First-principles data

MS-B86bl run on SnPtGe [F-43m], neutral Ge-on-Sn antisite, 24-atom cell finished: density of electronic states g(E) within roughly 0.4 eV on either side of the Fermi level = 0.386 states/eV per atom
PBEsol run on Rb2CaSn2Se4(010) surface [#12], film thickness 8.3 Å finished: specific surface energy = 0.33 J/m^2
r2SCAN run on Pt3Ni5 [#123] finished: frequency of the lowest Γ-point optical mode (negative values denote imaginary frequencies) = 58.08 cm^-1
r2SCAN run on RbGaBr6 [#1], Cl replacing Br (site 1 of 6), 8.33% Cl substitution finished: lattice parameter a = 6.318 Å, unit-cell parameter b = 6.845 Å, c = 7.421 Å, mean distance between the dopant and the closest atom = 2.184 Å, change in average atomic volume = -1.324 %
HISS run on Ti2V10Cr3Mo [#47] finished: computed band gap = 0.00 eV
PET-MAD-S 1.6 (machine-learned potential) run on LaAu2GaSi(100) surface [#129], film thickness 6.5 Å finished: specific surface energy = 1.16 J/m^2
r2SCAN run on Ga2Al3O8(100) surface [#12], film thickness 9.0 Å finished: density of electronic states g(E) within roughly 0.2 eV on either side of the Fermi level = 0.599 states/eV per atom
HSE06 run on BiAlO3, (001) film, about 10 Å thick (on the ordered crystal's own axes), with Ga for the outermost Bi finished: ionization energy = 5.88 eV
r2SCAN+D3(BJ)-ATM run on Sc2InAl3N6 [#164], B replacing Al (site 2 of 2), on 1 of 12 sublattice sites finished: ΔE_sub = 4.57 eV
PBEsol+D4 run on UPS [P4/nmm] finished: magnetic moment per atom = 0.65 μB per atom [measured: saturation moment per atom = 0.3433 μB (single crystal, 20 K, vibrating-sample magnetometry)]
HISS run on BiSbSeTe2 [Cm] finished: computed band gap = 0.61 eV
PBEsol run on Ba5Mg [#12] finished: K0 = 10 GPa
r2SCAN run on Ca2InGa3Al4 [P-4m2], neutral Ga vacancy (4-fold site), 40-atom cell finished: average outward movement of the atoms coordinating the defect site = -0.133 Å, largest displacement of a host atom = 0.179 Å
PBEsol run on TaNbCrRu [#99] finished: average volume per atom = 14.9 A^3/atom
r2SCAN run on Hf8C3As2N3 [#164], O replacing N (site 1 of 2), 11.1% O substitution finished: lattice parameter a = 3.331 Å, c = 22.76 Å, average distance from the dopant site to its 6 nearest neighbors = 2.411 Å, change in average atomic volume = 0.222 %
GAM run on Ba4GeBr4(110) surface [#12], film thickness 13.5 Å finished: ionization energy = 2.92 eV
r2SCAN+SOC run on hexagonal TaB2(10-11) surface, film thickness 4.1 Å finished: density of electronic states g(E) within roughly 0.2 eV on either side of the Fermi level = 0.218 states/eV per atom
r2SCAN run on BeHg3Te4(100) surface [#121], film thickness 9.4 Å finished: electron affinity = 4.77 eV
PBEsol run on ThSi2-type YSi2 [#141], Ta replacing Y, 25% Ta substitution finished: density of electronic states g(E) within roughly 0.4 eV on either side of the Fermi level = 0.375 states/eV per atom
PBEsol+D3 run on Cd2HgZn2S5 [#8], neutral Hg antisite on the Zn site (site 2 of 2), 30 atoms per supercell finished: computed largest spacing between adjacent energy levels near the Fermi level = 0.921 eV, computed occupied-unoccupied gap = 0.921 eV
HSEsol run on Ba3Ga2Ge2 [Immm], (010) surface, 12.4 Å film finished: density of electronic states g(E) within roughly 0.2 eV on either side of the Fermi level = 0.432 states/eV per atom
TASK run on Ti4GeN2 [#63], Sn replacing Ge, on 1 of 6 sublattice sites finished: density of electronic states g(E) within roughly 0.4 eV on either side of the Fermi level = 0.451 states/eV per atom
OFR2 run on Cu4In3Sn [#25], Pb replacing In (site 2 of 3), on 1 of 12 sublattice sites (remark: doubtful: it includes the strain energy of another functional's geometry) finished: ΔE_sub = 0.32 eV
EV93 run on NbCoSi [F-43m], Fe substituting for Co, 1 in 16 (remark: doubtful) finished: cell spin magnetic moment = 0.058 μB, highest spin magnetic moment among all atomic sites = 0.057 μB